Calculated properties

At the hybrid DFT (HSE06) level, Mg3CrBr8 in C2/m shows a size of the largest magnetic moment inside any chromium atomic sphere of 3.57 μB.
At the hybrid DFT (HSE06) level, LiIn2TiCl6 in P-1 shows a size of the largest magnetic moment inside any titanium atomic sphere of 0.82 μB.
According to hybrid DFT (HSE06), triclinic Na2Cu2Si4O11·2H2O in No. 2 has a size of the largest magnetic moment inside any copper atomic sphere of 0.77 μB.
Experiment gives BiMnO3 (monoclinic perovskite, C2) an ordered moment of 3.2 μB (for Mn, 20 K, neutron powder diffraction). According to hybrid DFT (HSE06), monoclinic bismuth manganite in No. 14 has a size of the largest magnetic moment inside any manganese atomic sphere of 3.41 μB.
According to hybrid DFT (HSE06), monoclinic W2MnKO8 in No. 12 has a size of the largest magnetic moment inside any manganese atomic sphere of 3.30 μB.
According to hybrid DFT (HSE06), β-sodium manganese pyrophosphate has a size of the largest magnetic moment inside any manganese atomic sphere of 4.29 μB.
According to hybrid DFT (HSE06), orthorhombic MoRb2Br5Cl in No. 42 has a size of the largest magnetic moment inside any molybdenum atomic sphere of 1.39 μB.
According to hybrid DFT (HSE06), triclinic CrGaMn2O6 in No. 1 has a size of the largest magnetic moment inside any manganese atomic sphere of 3.34 μB and a size of the largest magnetic moment inside any chromium atomic sphere of 2.43 μB.
According to hybrid DFT (HSE06), Rb2NaUBr6 in P21/c has a size of the largest magnetic moment inside any uranium atomic sphere of 2.78 μB.
According to hybrid DFT (HSE06), RbFe(SeO3)(SeO4) in R-3m has a size of the largest magnetic moment inside any iron atomic sphere of 4.03 μB and a size of the largest magnetic moment inside any oxygen atomic sphere of 0.11 μB.
At the hybrid DFT (HSE06) level, monoclinic CeTl2KCl6 in No. 14 shows a size of the largest magnetic moment inside any cerium atomic sphere of 0.98 μB.
According to hybrid DFT (HSE06), orthorhombic ordered Sr0.75Ca0.25CuO2 in No. 47 has a size of the largest magnetic moment inside any copper atomic sphere of 0.64 μB.
At the hybrid DFT (HSE06) level, monoclinic C10H10CuN4O6 in No. 14 shows a size of the largest magnetic moment inside any copper atomic sphere of 0.75 μB.
At the hybrid DFT (HSE06) level, trigonal CrPbKF6 in No. 163 shows a size of the largest magnetic moment inside any chromium atomic sphere of 2.44 μB.
At the hybrid DFT (HSE06) level, tetragonal CoCuYBaO5 in No. 99 shows a size of the largest magnetic moment inside any cobalt atomic sphere of 2.81 μB, a size of the largest magnetic moment inside any copper atomic sphere of 0.68 μB and a size of the largest magnetic moment inside any oxygen atomic sphere of 0.32 μB.
Experimentally, Co3(PO4)2 (P21/c) has an ordered moment of 3.49 μB (single crystal, for Co, 4.2 K, single-crystal neutron diffraction). According to hybrid DFT (HSE06), farringtonite-type cobalt phosphate has a size of the largest magnetic moment inside any cobalt atomic sphere of 2.66 μB.
According to hybrid DFT (HSE06), trigonal ScMnKF6 in No. 163 has a size of the largest magnetic moment inside any manganese atomic sphere of 4.29 μB.
At the hybrid DFT (HSE06) level, monoclinic MnBaTlCl5 in No. 15 shows a size of the largest magnetic moment inside any manganese atomic sphere of 4.36 μB.
According to hybrid DFT (HSE06), tetragonal GaNiLiF6 in No. 102 has a size of the largest magnetic moment inside any nickel atomic sphere of 1.77 μB.
At the hybrid DFT (HSE06) level, cubic MnZnK2F6 in No. 225 shows a size of the largest magnetic moment inside any manganese atomic sphere of 4.25 μB.
According to hybrid DFT (HSE06), Cs3KMn2Br9 in P-3m1 has a size of the largest magnetic moment inside any manganese atomic sphere of 4.31 μB.
At the hybrid DFT (HSE06) level, monoclinic MnCa2GeO6 in No. 14 shows a size of the largest magnetic moment inside any manganese atomic sphere of 2.62 μB.
At the hybrid DFT (HSE06) level, monoclinic C4H10Cl2CuN2O4 in No. 15 shows a size of the largest magnetic moment inside any copper atomic sphere of 0.73 μB.
At the hybrid DFT (HSE06) level, monoclinic MoIn2RbF8 in No. 12 shows a size of the largest magnetic moment inside any molybdenum atomic sphere of 1.72 μB.
At the hybrid DFT (HSE06) level, orthorhombic CoCdPbO4 in No. 74 shows a size of the largest magnetic moment inside any cobalt atomic sphere of 2.65 μB.
At the hybrid DFT (HSE06) level, MgFeCrO4 in Imma shows a size of the largest magnetic moment inside any iron atomic sphere of 4.05 μB, a size of the largest magnetic moment inside any chromium atomic sphere of 2.48 μB and a size of the largest magnetic moment inside any oxygen atomic sphere of 0.20 μB.
At the hybrid DFT (HSE06) level, monoclinic VIrSrO6 in No. 5 shows a size of the largest magnetic moment inside any iridium atomic sphere of 0.79 μB and a size of the largest magnetic moment inside any oxygen atomic sphere of 0.32 μB.
Experiment gives NiWO4 (P2/c) an ordered moment of 2.25 μB (for Ni, by neutron diffraction, on a single crystal). According to hybrid DFT (HSE06), monoclinic nickel tungstate in No. 14 has a size of the largest magnetic moment inside any nickel atomic sphere of 1.71 μB.
At the hybrid DFT (HSE06) level, tetragonal RuNiBaAs2 in No. 119 shows a size of the largest magnetic moment inside any nickel atomic sphere of 0.52 μB and a size of the largest magnetic moment inside any ruthenium atomic sphere of 0.19 μB.
At the hybrid DFT (HSE06) level, Ba4CeRh3O12 in C2/m shows a size of the largest magnetic moment inside any rhodium atomic sphere of 0.44 μB.
According to hybrid DFT (HSE06), tetragonal MnZn3O4 in No. 121 has a size of the largest magnetic moment inside any manganese atomic sphere of 4.06 μB.
At the hybrid DFT (HSE06) level, monoclinic W2CrAlO8 in No. 13 shows a size of the largest magnetic moment inside any chromium atomic sphere of 2.47 μB and a size of the largest magnetic moment inside any tungsten atomic sphere of 0.36 μB.